Compound, Space group, System, Method, Remark, Result, lab value
MgAl2H8, P-3m1, -, LDA, -, volume 12 Å³/atom, -
Ti2CN, R-3m, -, LDA, -, lattice constant a 2.980 Å; lattice constant c 14.63 Å, -
SnGe3, Fmm2, -, revPBE, -, density of states within about 0.4 eV of the Fermi level 0.088 states/eV per atom, -
HfZrS4, P21/m, -, HSE06@PBE, -, theoretical band gap 1.6 eV, -
Si7P, R-3m, far configuration, PBEsol, -, interaction energy of the pair (negative for attraction) 0.044 eV, -
InGa2Al3N6, P1, "lead on the gallium site (Pb_{Ga}) (site 2 of 2), 1 out of 4", PBE+D3(BJ), doubtful: it includes the strain energy of another functional's geometry, substitution energy 4.2 eV, -
PtCu3, Pm-3m, "zinc on the platinum site (Zn_{Pt}), 1 out of 8", PBE, -, substitution energy 0.1 eV, -
YScAl2N4, Pmmm, -, LDA, -, density 4.736 g/cm³; mean distance to the nearest neighbour 2.161 Å; lattice constant a 3.101 Å; lattice constant b 4.424 Å; lattice constant c 6.233 Å; mean distance from Sc to its 6 nearest neighbours 2.159 Å, -
HfTiO4, I-4m2, "(1 0 0) slab, 7.8 Å thick film", HSE06, -, theoretical smallest direct gap 4.954 eV, -
beta-GaN, -, "(1 1 0) slab, 7.9 Å thick film", HSE06@PBE, -, theoretical smallest direct gap 2.830 eV, "bulk GaN (zincblende, F-43m): band gap = 3.3 eV (low temperature)"
YAlO3, R-3c, "(11-20) surface, 5.3 Å film", PBE, -, surface energy 1.1 J/m2, -
Fe, I4/mmm, "Ni substituting for Fe, under +3% of biaxial strain in the (001) plane, 6.25% Ni", PBE, -, lattice constant a 2.914 Å; lattice constant c 2.777 Å; mean distance from the doped site to its 14 nearest neighbours 2.654 Å; change in volume per atom 1.017 %, -
Be3ZnS2Te2, R3m, "(11-20) slab, 9.6 Å thick film", vdW-DF-cx, doubtful: it includes the strain energy of another functional's geometry, surface energy 0.6 J/m2, -
CsK3F4, Pm-3m, -, rSCAN, -, mean electron mass 0.52 m_e, -
α-Sn, Fd-3m, "(1 1 0) slab, 6.9 Å film with H-terminated surfaces", PBEsol, -, electron affinity 3.8 eV, -
NaFeAs, P4/nmm, "neutral vacancy on the iron sublattice (V_{Fe}), 24-atom host supercell", PBEsol, -, density of states within about 0.4 eV of the Fermi level 0.610 states/eV per atom, -
Cu2Al3, P-3m1, "(0001) slab, 10.1 Å thick film", PBEsol, -, work function 4.3 eV, -
orthorhombic Sb2Se3, Pnma, "sheet, 2 layers", LDA, -, ionization energy 5.3 eV, "Sb2Se3 (orthorhombic, Pbnm setting, Pnma): ionisation energy = 5.13 eV ((100) face, XPS valence band edge and secondary electron cut-off)"
HfFeSe, F-43m, -, PBEsol, -, lattice constant a 5.738 Å; density 11.02 g/cm³; mean distance to the nearest neighbour 2.485 Å; shortest distance between two atoms 2.485 Å, -
ZrOsP, P31m, -, PBEsol, "doubtful: the average over energy may be far from the value at the Fermi level itself, and can even change the other way", density of states within about 0.4 eV of the Fermi level 0.470 states/eV per atom, -
D024 HfPd3, P6_3/mmc, -, MACE-MPA-0 (machine-learned potential), -, volume 16 Å³/atom, volume = 15.57 Å³/atom (diffraction)
TaWC, P3m1, "(11-20) slab, 4.6 Å thick film", PBEsol, -, work function 3.9 eV, -
AlAs, -, "(110)-oriented slab, with a thickness of about 10 Å", PBE0@PBE, -, theoretical band gap 2.1 eV, -
TaWO4, -, "(100) film, about 10 Å thick ({110} on the underlying tetragonal axes), with Se for the outermost O", PBEsol, -, mean distance to the nearest neighbour 2.062 Å; height between the outermost atoms 11.57 Å; distance from a replaced site to the nearest atom of the rest of the film 2.605 Å, -